Simulation summary

Calculations on hexagonal LiO (space group P6₃/mmc) (-1.5% biaxial strain in the (10-10) plane) with r2SCAN yield an average volume per atom of 7.7 Å3/atom. As measured, unstrained LiO (P63/mmc) has a volume of 8.47 Å³/atom (diffraction).
Calculations on Ti3Cu7 (space group C2/m) with PBEsol yield a calculated energy gap of 0.00 eV.